{"compound": "In2NAs", "space_group": "P3m1, no. 156", "system": "(0001)-plane biaxial strain: +1.5%", "method": "PET-OMat-S (machine-learned potential)", "strain energy E_s [meV/atom]": 3.107, "mean in-plane stress (negative in compression) [GPa]": 1.486}
{"compound": "CuInGeS4", "space_group": "I-4, no. 82", "system": "(001)-plane biaxial strain: -2.4%", "method": "DFT-PBE", "mean atomic volume [A^3/atom]": 22.7}
{"compound": "Ge3Si3N8", "space_group": "Pm, no. 6", "system": "+1.5% biaxial (100) strain at constant perpendicular cell length", "method": "DFT-PBE", "theoretical E_gap [eV]": 2.73}
{"compound": "CdHgTe2", "space_group": "P3m1, no. 156", "system": "-2% axial strain in the [11-20] direction", "method": "DFT-PBEsol", "mean atomic volume [A^3/atom]": 34.0}
{"compound": "Ga6NP5", "space_group": "C222, no. 21", "system": "(001)-plane biaxial strain: -1.2%", "method": "PET-OMat-S (machine-learned potential)", "strain energy E_s [meV/atom]": 2.558, "mean in-plane stress (negative in compression) [GPa]": -1.794}
{"compound": "Pb5CdTe6", "space_group": "C2/m, no. 12", "method": "DFT-PBE", "hole conductivity effective mass (directional harmonic mean) [m_e]": 0.179}
{"compound": "TiNbMoSi6", "space_group": "P2, no. 3", "system": "(001)-plane biaxial strain: +2.25%", "method": "WC", "theoretical E_gap [eV]": 0.00}
{"compound": "Mg2SiO4 (magnesium orthosilicate)", "space_group": "Fd-3m, no. 227", "system": "+1% axial strain in the [001] direction", "method": "HSE06@PBE", "theoretical minimum direct energy gap [eV]": 6.877, "observed": "unstrained Mg2SiO4 (forsterite, Pnma): band gap 8.4 eV (single crystal)"}
{"compound": "Sn3Ge3N8", "space_group": "P-6, no. 174", "system": "(0001)-plane biaxial strain: -2%", "method": "DFT-PBEsol", "mean atomic volume [A^3/atom]": 13.7}
{"compound": "Zn2STe", "space_group": "P-4m2, no. 115", "method": "rev-vdW-DF2", "mean atomic volume [A^3/atom]": 24.6}
{"compound": "M'-type yttrium tantalate", "method": "DFT-PBE", "remark": "doubtful: it includes the strain energy of another functional's geometry", "E − E(P-4m2) [meV/atom]": -253.2}
{"compound": "B2 CoFe", "space_group": "Pm-3m, no. 221", "method": "DFT-PBE", "total magnetic moment per atom [μB per atom]": 2.27, "observed": "saturation moment per atom 2.5 μB (0 K)"}
{"compound": "Sn3GeO8", "space_group": "C2/m, no. 12", "system": "(001)-plane biaxial strain: +3%", "method": "DFT-PBEsol", "hole conductivity effective mass (directional harmonic mean) [m_e]": 2.706, "strain energy E_s [meV/atom]": 16.61, "mean in-plane stress (negative in compression) [GPa]": 7.848}
{"compound": "TiMoN2", "space_group": "P-6m2, no. 187", "system": "under 4 GPa", "method": "DFT (LDA)", "mean atomic volume [A^3/atom]": 9.2}
{"compound": "BiSbS3", "space_group": "C2, no. 5", "system": "(100)-plane biaxial strain: +3.6%", "method": "DFT-PBE", "mean atomic volume [A^3/atom]": 30.3}
{"compound": "AuSb2GaTe5", "space_group": "P-3m1", "system": "P-3m1 order with 0% unlike pairs", "method": "rVV10", "density [g cm⁻³]": 6.982, "average distance from each atom to its closest neighbor [Å]": 3.014, "a [Å]": 4.327, "lattice parameter c [Å]": 33.68}
{"compound": "Nb2VRe", "space_group": "P2/m", "system": "+2% uniaxial strain along [010]", "method": "LDA (VWN)", "DOS within ~0.2 eV of E_F [states/eV per atom]": 0.756, "mean Fermi velocity ⟨v_F⟩ [10⁵ m/s]": 4.971}
{"compound": "HfTi2TaSi8", "space_group": "Pm, no. 6", "system": "under 6 GPa", "method": "DFT-r2SCAN", "mean atomic volume [A^3/atom]": 14.3}
{"compound": "YPb2TaO6", "space_group": "Amm2", "system": "+1.5% uniaxial strain along [010]", "method": "PET-OMAD-S (machine-learned potential)", "mean atomic volume [A^3/atom]": 15.4}
{"compound": "Si6GeSn5", "space_group": "P3m1, no. 156", "system": "(0001)-plane biaxial strain: -2%", "method": "GFN1-xTB (tight binding)", "mean atomic volume [A^3/atom]": 25.9}
{"compound": "BiInS2Te", "space_group": "Imm2, no. 44", "method": "DFT-PBEsol", "hole conductivity effective mass (directional harmonic mean) [m_e]": 1.327}
{"compound": "hexagonal-diamond germanium", "system": "+1% axial strain in the [11-20] direction", "method": "DFT-PBEsol", "average transverse strain [%]": -0.197}
{"compound": "SnWO5", "space_group": "Pmn21", "method": "WC", "formation energy per atom [eV per atom]": -1.78}
{"compound": "PdTaNbS6", "system": "sheet", "method": "AM05", "DOS within ~0.2 eV of E_F [states/eV per atom]": 0.158}
{"compound": "Hg5SeTe4", "space_group": "R3m, no. 160", "method": "DFT-r2SCAN", "density [g cm⁻³]": 7.690, "average distance from each atom to its closest neighbor [Å]": 2.797, "a [Å]": 4.602, "lattice parameter c [Å]": 56.23, "average distance from the Hg site to its 4 nearest neighbors [Å]": 2.817}
{"compound": "CuSe", "space_group": "P4/nmm", "system": "+1.6% uniaxial strain along [110]", "method": "DFT (LDA)", "DOS within ~0.2 eV of E_F [states/eV per atom]": 0.679, "mean Fermi velocity ⟨v_F⟩ [10⁵ m/s]": 4.683}
{"compound": "Pb2ZrTiO6", "space_group": "Cm", "method": "DFT-PBE", "hole conductivity effective mass (directional harmonic mean) [m_e]": 0.573, "Hill shear modulus [GPa]": 27.99, "aggregate Young's modulus Y (VRH) [GPa]": 76.87, "Poisson's ratio (Voigt–Reuss–Hill average)": 0.373, "polycrystalline longitudinal elastic wave velocity v_l [km s⁻¹]": 4.267, "observed": "PbZr0.5Ti0.5O3 (alloy): shear modulus 30 GPa (ceramic, sample possibly porous)"}
{"compound": "InGaPAs", "space_group": "R3m, no. 160", "method": "PET-MAD-S 1.6 (machine-learned potential)", "remark": "without LO-TO splitting", "highest phonon wavenumber at q = 0 (without LO–TO splitting) [cm^-1]": 319}
{"compound": "FeSbS2Te2", "space_group": "P-6m2, no. 187", "method": "DFT-PBEsol", "formation energy per atom [eV per atom]": -0.02}
{"compound": "fluorite-type stannic oxide", "space_group": "Fm-3m, no. 225", "method": "optB88-vdW", "mean atomic volume [A^3/atom]": 11.6, "observed": "SnO2 (P42/mnm): volume 11.92 Å³/atom (diffraction)"}
{"compound": "YSc2InN4", "space_group": "I4/mmm", "system": "+0.75% uniaxial strain along [100]", "method": "DFT-PBEsol", "strain energy E_s [meV/atom]": 0.564, "uniaxial stress (+ tensile, − compressive) [GPa]": 2.066}
{"compound": "ZrSnS3Se", "space_group": "P3m1, no. 156", "system": "(0001)-plane biaxial strain: -2.4%", "method": "PBE+D3(BJ)", "a [Å]": 3.590, "lattice parameter c [Å]": 11.93, "density [g cm⁻³]": 4.803, "average distance from each atom to its closest neighbor [Å]": 2.570, "minimum first-shell distance around Sn [Å]": 2.561, "longest Sn bond length in the first coordination shell [Å]": 2.562}